DFT results

Au₂Al₂SeTe₃ (space group C2, monoclinic) by LDA -> mean atomic volume 27.8 Å³ per atom
Ni₄In₃Sn₂Sb (space group P3m1, trigonal) by r²SCAN -> mean atomic volume 18.6 Å³ per atom
Ga2AlB2N5 (space group Imm2) by PBEsol -> mean atomic volume 8.8 Å³ per atom
MgCd₂Zn₂O₅ (space group Cc, monoclinic) by r²SCAN -> mean atomic volume 13.5 Å³ per atom
Sr₂RuCuZn₆ (space group C2/m, monoclinic), +1% equibiaxial strain in (001) by r²SCAN -> mean atomic volume 20.7 Å³ per atom
Y₄Pt₃Ga (space group Pmm2, orthorhombic), +2% equibiaxial strain in (001) by r²SCAN -> mean atomic volume 22.9 Å³ per atom
RbCoF₃ (space group P4/mmm, tetragonal) by PET-OMat-S (machine-learned potential) -> mean atomic volume 14.6 Å³ per atom
W₂S₃Se (space group P3m1, trigonal) by r2SCAN+D3(BJ) -> mean atomic volume 18.8 Å³ per atom
Nb₄ZrC₃ (space group P6₃/mmc, hexagonal) by r²SCAN -> mean atomic volume 13.8 Å³ per atom
AuRh7 (space group Fm-3m), +1.2% uniaxial strain along [110] by HSE06 -> mean atomic volume 14.0 Å³ per atom
Ti₂MoAl (space group P4/mmm, tetragonal) by MACE-MPA-0 (machine-learned potential) -> mean atomic volume 16.3 Å³ per atom
Ta₄W (space group I4/m, tetragonal) by WC -> mean atomic volume 17.3 Å³ per atom
Co3Si (space group P63/mmc), -1.5% uniaxial strain along [1-100] by r2SCAN+rVV10 -> mean atomic volume 10.0 Å³ per atom
VNiSi (space group Pnma, orthorhombic) by HSE06 -> mean atomic volume 11.8 Å³ per atom
Fe4Sb4Se3S (space group P1), at 20 GPa by PET-OMAD-S (machine-learned potential) -> mean atomic volume 15.2 Å³ per atom
Pd2PtCu5 (space group Cmmm) by PET-OMat-S (machine-learned potential) -> mean atomic volume 13.3 Å³ per atom
YNiAl₃ (space group Pnma, orthorhombic) by PBEsol -> mean atomic volume 17.1 Å³ per atom
BaYbCu2Se2F2 (space group P4mm) by SevenNet-l3i5 (machine-learned potential) -> mean atomic volume 18.6 Å³ per atom
AlInSi₂Te₆ (space group P312, trigonal) by MACE-MPA-0+D3(BJ) (machine-learned potential) -> mean atomic volume 29.9 Å³ per atom
Ta2NbMo3 (space group I4/mmm), I4/mmm order with 67% unlike pairs by PBEsol -> mean atomic volume 16.3 Å³ per atom
HgZnSeTe (space group Cc) by PBEsol -> mean atomic volume 28.0 Å³ per atom
FeNi₃S₄ (space group P4̄3m, cubic) by LDA -> mean atomic volume 15.2 Å³ per atom
NbAlN (space group P4/nmm, tetragonal) by PBEsol -> mean atomic volume 12.4 Å³ per atom
NaH₆PO₆ (space group P2₁2₁2₁, orthorhombic), at a pressure of 2.5 GPa by r²SCAN -> mean atomic volume 8.7 Å³ per atom; vs measured: NaH6PO6 (P212121) at ambient pressure: volume = 9.77 Å³/atom (diffraction)
Ta₃W₃Mo₂ (space group Immm, orthorhombic), -2.4% axial strain in the [001] direction by PBEsol -> mean atomic volume 16.1 Å³ per atom
Pd₂CuSn (space group P4/mmm, tetragonal), at a pressure of 6 GPa by rev-vdW-DF2 -> mean atomic volume 14.9 Å³ per atom
tetragonal rutile SnO₂ by CHGNet 0.3.0 (machine-learned potential) -> mean atomic volume 12.6 Å³ per atom; vs measured: volume = 11.92 Å³/atom (diffraction)
RhNi₄ (space group I4/mmm, tetragonal), -2% equibiaxial strain in (001) by SevenNet-l3i5 (machine-learned potential) -> mean atomic volume 11.6 Å³ per atom
Mg₅RhAg (space group P4/mmm, tetragonal) by r2SCAN+SOC -> mean atomic volume 19.6 Å³ per atom
CaZnSiGeN4 (space group I-4), -1% biaxial strain in the (001) plane by PBEsol -> mean atomic volume 11.9 Å³ per atom
Co4Ga3Al (space group R-3m), at 6 GPa by HSEsol -> mean atomic volume 10.8 Å³ per atom
Ga₆AlBN₄As₄ (space group P1, triclinic), -1.5% equibiaxial strain in (001) by PET-OMat-S+D3(BJ) (machine-learned potential) -> mean atomic volume 15.3 Å³ per atom